DFT results

Q: What does HISS give for cubic NNi₃Sn [Pm3̄m] (+3% biaxial strain in the (111) plane, other dimensions held)?
A: The DOS within ~0.2 eV of E_F is 0.380 states/eV per atom, the strain energy per atom is 24.13 meV per atom and the mean in-plane stress (negative in compression) is 10.68 GPa.

Q: What does rVV10 give for rhombohedral GeS₆Sc₂Si [R3]?
A: The electron effective mass is 1.41 mₑ.

Task: estimate the PBEsol+D3(BJ) result for La2SeO5 [Aem2].
Answer: calculated E_g 3.64 eV

Q: What does DFT-PBEsol give for rhombohedral Al₄Ni [R3̄m]?
A: The lowest Γ-point phonon frequency excluding acoustic modes (imaginary reported as negative) is 93.38 1/cm.

Task: estimate the DD-RSH-CAM result for tetragonal ordered Mg₀.₅Zn₀.₅O [P4/nmm] (-3% biaxial strain in the (001) plane, other dimensions held).
Answer: calculated E_g 5.78 eV
Experiment gives Mg0.5Zn0.5O (alloy, P63mc) a band gap of 4.5 eV (film).

Q: What does PET-OMat-S (machine-learned potential) give for chalcopyrite-type CuN₂P?
A: The formation energy per atom is -0.20 eV atom⁻¹.

Task: estimate the r2SCAN+SOC result for Sc2Pt2Zn [C2/m].
Answer: DOS within ~0.4 eV of E_F 0.583 states/eV per atom

Q: What does DFT-PBEsol give for trigonal GeSi₉Sn₂ [P3m1] (+2.4% uniaxial strain along [0001], other dimensions held)?
A: The DOS within ~0.4 eV of E_F is 0.153 states/eV per atom, the strain energy per atom is 6.468 meV per atom and the axial stress under uniaxial loading (tensile positive) is 3.787 GPa.

Task: estimate the DFT-PBEsol result for Y3Sc3PtSi2 [P-62m].
Answer: lowest Γ-point phonon frequency excluding acoustic modes (imaginary reported as negative) 49.72 1/cm

Q: What does HISS+SOC give for tetragonal ordered In₀.₂Ga₀.₈P [I4̄]?
A: The calculated E_g is 2.55 eV.

Q: What does MACE-MPA-0 (machine-learned potential) give for orthorhombic ordered PdGe₀.₅Si₀.₅ [Pmc2₁]?
A: The compression modulus is 123 GPa.

Task: estimate the DFT-r2SCAN result for SrMgAu2 [P4/mmm].
Answer: cell volume per atom 22.5 Å3/atom

Q: What does DFT-PBEsol give for trigonal Au₂Pt [P3̄m1]?
A: The lowest Γ-point phonon frequency excluding acoustic modes (imaginary reported as negative) is 55.39 1/cm.

Q: What does PET-MAD-S 1.6 (machine-learned potential) give for tetragonal AgSi₃Sr [I4mm] (-1.2% biaxial strain in the (110) plane)?
A: The strain energy per atom is 1.818 meV per atom and the mean in-plane stress (negative in compression) is -1.224 GPa.

Task: estimate the DFT-PBEsol result for triclinic zinc hexafluorotitanate (ZnTiF₆) [P1̄].
Answer: density 3.417 g cm⁻³, average nearest-neighbor distance 1.887 Å, lattice parameter a 5.333 Å, length of lattice vector b 5.334 Å, lattice parameter c 5.437 Å and mean bond length between the Zn site and its 6 nearest neighbours 2.016 Å

Task: estimate the DFT-HSE06 result for orthorhombic Cd₂MgTe₃ [Cmc2₁].
Answer: formation energy per atom -0.75 eV atom⁻¹

Q: What does HISS give for orthorhombic Au₂S₄SiZn [Pmn2₁]?
A: The calculated minimum direct band gap is 2.958 eV.

Task: estimate the DFT-PBEsol result for K2SF4Cl2 [I4/m].
Answer: directionally averaged hole effective mass (harmonic mean) 1.432 mₑ

Q: What does DFT-r2SCAN give for orthorhombic tantalum pentoxide (Ta₂O₅) [Pmmn]?
A: The lattice parameter a is 3.836 Å, the length of lattice vector b is 13.01 Å, the lattice parameter c is 3.875 Å and the density is 7.590 g cm⁻³.
Measurements on Ta2O5 (phase not stated) find a density of 8.02 g/cm³.

Task: estimate the evGW0@r2SCAN result for triclinic AlCu₂S₃SeTl [P1].
Answer: calculated E_g 0.56 eV

Task: estimate the GFN1-xTB (tight binding) result for orthorhombic AlGa₄P₄Sb [Imm2] (-3% biaxial strain in the (001) plane, other dimensions held).
Answer: strain energy per atom 21.69 meV per atom and mean in-plane stress (negative in compression) -5.375 GPa

Task: estimate the HSE06+D3 result for HfZrS3Se [Pm] (-2% uniaxial strain along [001]) (remark: without LO-TO splitting).
Answer: highest Γ-point phonon frequency 330 1/cm

Q: What does PET-MAD-S 1.6 (machine-learned potential) give for Cu4PtAl5 [P4/mmm]?
A: The cell volume per atom is 13.3 Å3/atom.

Task: estimate the optB86b-vdW result for tetragonal Mn₂Nb₃Pd [P4/mmm].
Answer: DOS within ~0.4 eV of E_F 0.728 states/eV per atom

Q: What does DFT-PBEsol give for orthorhombic Cd₄MgS₂Se₃ [Imm2] (+3% biaxial strain in the (001) plane, other dimensions held)?
A: The strain energy per atom is 16.08 meV per atom and the mean in-plane stress (negative in compression) is 3.070 GPa.

Q: What does DFT-PBEsol give for orthorhombic Al₂As₂GaP [Immm] (remark: without LO-TO splitting)?
A: The highest Γ-point phonon frequency is 286 1/cm.

Q: What does DFT (LDA) give for Ag8Al [I4/mmm]?
A: The DOS within ~0.2 eV of E_F is 0.283 states/eV per atom.

Task: estimate the DFT-HSE06 result for rhombohedral BrClFrI [R3m].
Answer: calculated E_g 3.10 eV

Q: What does DFT-r2SCAN give for Ca6S5Se [C2/m] (-2% uniaxial strain along [100])?
A: The calculated E_g is 2.62 eV.

Q: What does OFR2 give for MnSi2 [Fm-3m]?
A: The DOS within ~0.2 eV of E_F is 0.514 states/eV per atom, the mean Fermi velocity ⟨v_F⟩ is 5.480 10⁵ m/s, the near-E_F spin polarization is -26.35 % and the largest local magnetic moment (spin contribution) is 1.819 μB.

Q: What does rVV10 give for rhombohedral GeSc₂Se₄ [R3̄m]?
A: The formation energy per atom is -0.60 eV atom⁻¹.

Q: What does DFT-HSE06 give for InGaBSb3 [Cc]?
A: The calculated E_g is 0.91 eV.